With hybrid DFT (HSE06), we obtain for YbBr2(110) in #60 (slab thickness = 10.1 Å) (remark: doubtful) an ionization potential (IP) of 5.59 eV. With DFT-PBEsol, we obtain for Sr-site La in SrTiO3 in #167 (substitution level 1/8) (remark: doubtful) a ΔE_sub of -1.15 eV. Calculations on neutral antisite Ni on the Pt sublattice in Pt2NiAgCu8 in #10 (supercell of 24 atoms) with DFT (r2SCAN) yield a mean radial displacement of the defect's first coordination shell (positive outward) of -0.045 Å and a largest atomic shift in the host crystal of 0.073 Å. Calculations on Ni3Cu(11-20) in #166 (slab thickness = 7.4 Å) with WC yield an electronic DOS in a window of about ±0.2 eV centered on the Fermi energy of 1.455 states/eV per atom, a spin polarisation near the Fermi level of -79.19 % and a largest local spin magnetic moment μ_spin of 0.780 μB. With rev-vdW-DF2, we obtain for the (100) surface of BaCuBSe3 in C2/m (15.4 Å film) (remark: doubtful: the cells may differ in a second way, such as a distortion that only some of them made, so their differences needn't come from the stated change) an E_vac − E_CBM of 3.45 eV. With SOGGA, we obtain for In3Ga2As3Sb2(100) in #44 (slab thickness = 4.3 Å) an E_vac − E_CBM of 4.05 eV. With DFT (LDA), we obtain for Sn-site Cu (6-fold site) in Sn3O4 in #14 (substitution level 1/12) (remark: doubtful: it includes the strain energy of another functional's geometry) a ΔE_sub of 4.93 eV. Calculations on BaPdP(11-20) in #194 (slab thickness = 4.2 Å) with DFT-PBEsol yield a work function of 2.89 eV. Calculations on PdRuF6(10-10) in #148 (slab thickness = 4.3 Å) with DFT (r2SCAN) yield a surface energy of 0.39 J/m^2. Calculations on rock-salt SnSe with DFT (r2SCAN) yield a mean atomic volume of 27.3 Å^3/atom. When SnSe (Fm-3m) is measured, the volume is 27.27 Å³/atom (diffraction). With hybrid DFT (HSE06), we obtain for Bi2AsSe(11-20) in #166 (slab thickness = 10.2 Å) (remark: doubtful) a work function of 4.19 eV. With BEEF-vdW, we obtain for Nb2WSi2 in #127 an electronic DOS in a window of about ±0.2 eV centered on the Fermi energy of 0.570 states/eV per atom. With DFT (LDA), we obtain for Ga2Al10SiAs5Sb6 in Cm (far pair) a computed occupied-unoccupied gap of 0.000 eV. With rVV10, we obtain for TiSnSe4 in C2/m a mean interlayer distance of 5.939 Å. Calculations on Mg2LaZn2 in I4/mmm with PET-OMat-S (machine-learned potential) yield a C11 of 48.73 GPa, a C12 of 57.18 GPa, a C13 of 32.95 GPa, a C33 of 86.50 GPa and a C44 of 31.66 GPa. With PBEsol+DMFT, we obtain for neutral antisite vanadium on the Sr sublattice in SrAgVO4 in #11 (supercell of 28 atoms) a maximum dynamically screened moment of a d shell in the paramagnetic state of 1.870 μB and a largest unscreened (instantaneous) d-shell local moment of 2.175 μB. Calculations on ZrRhGe in #62 with DFT-PBEsol yield a computed band-gap energy of 0.00 eV. Calculations on PbGe3SSe3 in #8 with DFT-PBEsol yield a mean atomic volume of 22.9 Å^3/atom. Calculations on a 2D sheet of Sn2Te3 in #166 (1-layer) with hybrid DFT (HSE06) (remark: doubtful) yield an electronic DOS in a window of about ±0.2 eV centered on the Fermi energy of 0.412 states/eV per atom. Calculations on neutral antisite As on the Ga sublattice (site 2 of 2) in Ga3Al5As8 in #8 (supercell of 64 atoms) with DD-PBE0+SOC yield a computed occupied-unoccupied gap of 0.896 eV. With DFT (r2SCAN), we obtain for the (110) surface of Zr4Al in I4/m (14.9 Å film) an electronic DOS in a window of about ±0.2 eV centered on the Fermi energy of 1.274 states/eV per atom. Calculations on a 2D sheet of HgSe in #62 (1-layer) with HSE06+D3 yield a cleavage energy Ecl of 0.33 J/m^2. Calculations on a neutral Mg-on-Zn antisite in Mg3ZnO4 in Imm2 (32-atom cell, from the pure elements) with rSCAN (remark: doubtful: it includes the strain energy of another functional's geometry) yield an energy of formation of -2.75 eV. With HSE12, we obtain for Cd4Hg3SeTe6 in P1 a computed largest spacing between adjacent energy levels near the Fermi level of 0.925 eV and a computed occupied-unoccupied gap of 0.925 eV.